First-principles data

tetragonal BaZnSbF (space group P4/nmm) by PBEsol, at 300 K with vibrations -> atomic volume at 300 K with phonon contributions (PBEsol) 23.66 Å³/atom [experimental value: volume = 24.08 Å³/atom (293 K, diffraction)]
GaAs by PBEsol, at 300 K with vibrations -> atomic volume at 300 K with phonon contributions (PBEsol) 22.81 Å³/atom [experimental value: volume = 22.59 Å³/atom (diffraction)]
Ni6Al2B (space group Fm-3m) by PBEsol, at 300 K with vibrations -> atomic volume at 300 K with phonon contributions (PBEsol) 10.71 Å³/atom
cubic Co (space group Fm-3m) by PBEsol, at 300 K with vibrations -> atomic volume at 300 K with phonon contributions (PBEsol) 10.55 Å³/atom [experimental value: volume = 11.13 Å³/atom (291 K, diffraction)]
orthorhombic Sc5Si2Te2 (space group Cmce) by PBEsol, at 300 K with vibrations -> atomic volume at 300 K with phonon contributions (PBEsol) 20.84 Å³/atom
hexagonal Pm3Er (space group P6_3/mmc) by PBEsol, at 300 K with vibrations -> atomic volume at 300 K with phonon contributions (PBEsol) 32.01 Å³/atom